{"compound": "Sc2TaNbO8", "space_group": "Pmmm", "system": "(1,1) superlattice", "method": "WC", "calculated VBM–CBM gap [eV]": 2.13}
{"compound": "germanium carbide", "system": "ultrathin sheet", "method": "GFN1-xTB (tight binding)", "calculated VBM–CBM gap [eV]": 2.38}
{"compound": "InGaS2", "system": "ultrathin sheet, bilayer, 0° twist, S atop Ga", "method": "HSE06@PBE", "calculated VBM–CBM gap [eV]": 2.21}
{"compound": "MoSeTe", "system": "ultrathin sheet, two stacked monolayers, same orientation, selenium over hollow sites", "method": "HSE06 hybrid DFT", "calculated VBM–CBM gap [eV]": 1.11}
{"compound": "FeCoB2", "space_group": "Amm2", "method": "PW91", "calculated VBM–CBM gap [eV]": 0.00}
{"compound": "Mo4SeTe7", "space_group": "Pm", "method": "DFT (PBE)", "calculated VBM–CBM gap [eV]": 0.68}
{"compound": "TaS2", "system": "sheet, two layers, turned 180°, S over Ta", "method": "LDA (VWN)", "calculated VBM–CBM gap [eV]": 0.00}
{"compound": "PdFe2", "space_group": "I4/mmm", "method": "RPBE", "calculated VBM–CBM gap [eV]": 0.00}
{"compound": "MoSSe", "space_group": "P63mc", "method": "HSE06@PBE", "calculated VBM–CBM gap [eV]": 1.12, "experiment": "MoSSe (Janus 1H monolayer, P3m1): optical gap 1.75 eV (monolayer, 77 K, photoluminescence)"}
{"compound": "TiPt2NiSi4", "space_group": "Pm", "method": "DFT (PBE)", "calculated VBM–CBM gap [eV]": 0.00}
{"compound": "Ti2PdPtGeSi", "space_group": "P-4m2", "system": "(2,2) superlattice", "method": "WC", "calculated VBM–CBM gap [eV]": 0.82}
{"compound": "ZrTiSi2", "space_group": "Pmc2_1", "system": "(4,4) superlattice", "method": "DFT (PBE)", "calculated VBM–CBM gap [eV]": 0.00}